Formula, Symmetry, Case, Theory, Remark, Result, measured
Ga3Co4Ge, "P4/mmm, No. 123", uniaxial strain ∥ [110]: +0.5%, r2SCAN, -, net spin moment 0.30 μ_B/atom, -
CuBaF4, "P4/mbm, No. 127", -, r2SCAN, -, net spin moment 0.17 μ_B/atom, -
Ga3Cd, "P4/mmm, No. 123", -, PBEsol, without LO-TO splitting, highest-frequency Γ mode without LO–TO splitting 146 cm-1, -
IrSn2, Fm-3m, -, vdW-DF3-opt1, -, average volume per atom 21.5 A^3/atom, volume 21.22 Å³/atom (diffraction)